According to SevenNet-l3i5 (machine-learned potential), CaZn₃O₄ [No. 160] (-1.2% axial strain in the [112̄0] direction) has a volume of 13.6 Å³ per atom.
According to AM05, rutile-type silica has a volume of 7.9 Å³ per atom. In experiments on SiO2 (P42/mnm), the volume is 7.77 Å³/atom (diffraction).
At the GFN1-xTB (tight binding) level, SiGe [No. 8] (at p = 0.5 GPa) shows a volume of 22.9 Å³ per atom.
According to PET-OMat-S (machine-learned potential), In₈TeSeS₆ [No. 8] has a volume of 28.2 Å³ per atom.
According to DFT (PBEsol), Li₃BaGaTe₄ [No. 215] has a volume of 32.6 Å³ per atom.
At the PBE+D3(BJ) level, ReSeTe [R3m] shows a volume of 21.3 Å³ per atom.
At the DFT (PBE) level, AlAgCu2 [P2/m] shows a volume of 14.3 Å³ per atom.
At the PBE+rVV10L level, SnGeSi2O8 [Cmm2] shows a volume of 9.4 Å³ per atom.
At the MACE-MPA-0 (machine-learned potential) level, InGa₂As₂Sb [No. 156] (-2.4% axial strain in the [11̄00] direction) shows a volume of 27.6 Å³ per atom.
According to PET-OMat-S (machine-learned potential), palladium monogermanide (PdGe) [No. 194] (initial structure: wurtzite) has a volume of 20.6 Å³ per atom. In the lab, PdGe (Pnma) shows a volume of 15.75 Å³/atom (diffraction).
At the PET-OMat-S (machine-learned potential) level, MoCr₂Sn₆ [No. 21] (remark: not the ground state) shows a volume of 21.3 Å³ per atom.
According to PBE+D3(BJ), NbWS4 [P-6m2] has a volume of 18.0 Å³ per atom.
According to DFT (PBEsol), fcc aluminum has a volume of 16.4 Å³ per atom. As measured, it has a volume of 16.41 Å³/atom (diffraction).
According to MACE-MPA-0 (machine-learned potential), KLaSn₂O₆ [No. 121] (-2.25% (001) biaxial strain) has a volume of 13.3 Å³ per atom.
At the DFT (PBE) level, cubic aluminium fluoride shows a volume of 12.2 Å³ per atom. When AlF3 (R-3c) is measured, the volume is 10.92 Å³/atom (diffraction).
At the DFT-LDA level, PtPdSi₂ [No. 31] (+1.6% (001) biaxial strain) shows a volume of 14.8 Å³ per atom.
According to PET-MAD-S 1.6 (machine-learned potential), alpha-rhombohedral boron (+3% axial strain in the [11̄00] direction) has a volume of 7.3 Å³ per atom. When unstrained B (R-3m) is measured, the volume is 7.32 Å³/atom (diffraction).
According to r2SCAN meta-GGA, CoNi3Si8 [Pmmm] has a volume of 12.8 Å³ per atom.
At the DFT-LDA level, Ag₂GaAlTe₄ [No. 82] shows a volume of 28.8 Å³ per atom.
According to r2SCAN meta-GGA, SiSn [No. 194] has a volume of 22.5 Å³ per atom.
According to DFT (PBEsol), tantalum dioxyfluoride (TaO₂F) [No. 131] (-1.6% (100) biaxial strain) has a volume of 14.6 Å³ per atom.
According to r2SCAN meta-GGA, Li2SrTa2S7 [I4/mmm] has a volume of 20.3 Å³ per atom.
According to revPBE, ZnHgSSe [No. 25] (+1.5% (001) biaxial strain) has a volume of 26.1 Å³ per atom.
At the MACE-MPA-0 (machine-learned potential) level, Mg3Y2Bi4 [P-43m] shows a volume of 37.8 Å³ per atom.